r2SCAN meta-GGA predicts that Au1 Cu7 (space group Fm-3m) has a volume of 12.3 Å^3/atom.
r2SCAN meta-GGA predicts that a C1 Re2 Si2 Th2(20-1) slab (space group C2/m) has an E_surf of 1.43 J/m^2.
r2SCAN+D4 predicts that Sb2Te2S (space group R-3m) (orbitals: S Sb Te) has a Te p-projected share of the lowest unoccupied states of the isolated monolayer of 24 %.
HSE06 hybrid DFT gives BaCd2O3 (space group Pmmn) a calculated smallest direct band-gap energy Eg,dir of 2.46 eV and a calculated band-gap energy (incl. SOC) of 1.72 eV.
r2SCAN meta-GGA predicts that Al7 Ni1 O48 W12 (space group P1) has a density of 5.10 g/cc, a formation energy ΔEcp relative to the most competing phases of 33 meV per atom and a cohesive energy per atom of 6.34 eV/atom.
r2SCAN meta-GGA gives Co13Au2 (space group P-1) a compression modulus of 190 GPa.
HSEsol predicts that Ga1 Na1 Te2 (space group I4/mcm) has a calculated bandgap of 0.82 eV.
r2SCAN, quasi-harmonic to first order gives Pt1 Sc2 Si3 (space group Fmmm) a r2SCAN-calculated mean Grüneisen constant at 300 K of 1.44 and a thermal pressure coefficient αK_T at 300 K calculated with r²SCAN of 3.06 MPa/K.
r2SCAN+rVV10 predicts that ordered Mg₀.₂Hg₀.₈O (space group I-4m2) has a volume of 16.0 Å^3/atom.
HSE06 hybrid DFT gives Bi3 Ga5 O12 (space group Ia-3d) an E_f of -1.62 eV/atom.
Experimentally, ZrRu2 (P63/mmc) has a volume of 16.23 Å³/atom (diffraction). r2SCAN meta-GGA gives C14 Laves phase ZrRu₂ a volume of 16.4 Å^3/atom.
Experimentally, BaSn(PO4)2 (C2/m) has an optical gap of 3.65 eV (UV absorption edge, UV-Vis absorption). HSE06 hybrid DFT gives yavapaiite-type BaSn(PO₄)₂ a calculated bandgap of 5.97 eV.